Computed values

In₅AgMg₄ (space group P4/mmm) by DFT-PBEsol => lowest optical-branch frequency at the BZ center (negative for an imaginary mode) 21.06 cm-1
Pt₃Mn₂Ti (space group Cmmm) by DFT-r2SCAN (remark: not the ground state; doubtful) => formation enthalpy -0.8 eV per atom
ZnCu₂GeS₂Se₂ (space group Fmm2), neutral antisite copper on the sulfur sublattice (Cu_S), 40-atom simulation cell by DFT-PBEsol (remark: doubtful) => net spin magnetisation per cell 0.381 Bohr magnetons, max. atomic spin moment m_s 0.043 Bohr magnetons
Ti₅S₄ (space group I4/m) by DFT-PBEsol => formation enthalpy -1.4 eV per atom
SnIn₃(100) surface (space group I4/mmm), 9.4 Å thick film by optB88-vdW (remark: doubtful: it includes the strain energy of another functional's geometry) => surface energy σ 0.4 J/m2
LuPd2Si (space group Pnma), (100) surface, 10.7 Å film by DFT-PBEsol => surface energy σ 1.9 J/m2
SnSc₄GeO₄ (space group Cmmm) by DFT-HSE06 => DOS within ~0.4 eV of E_F 0.130 states/eV per atom
Ni₃V (space group P6₃/mmc) by mBEEF => volume 11 Å³ per atom; vs experiment: Ni3V (I4/mmm): volume 11.14 Å³/atom (diffraction)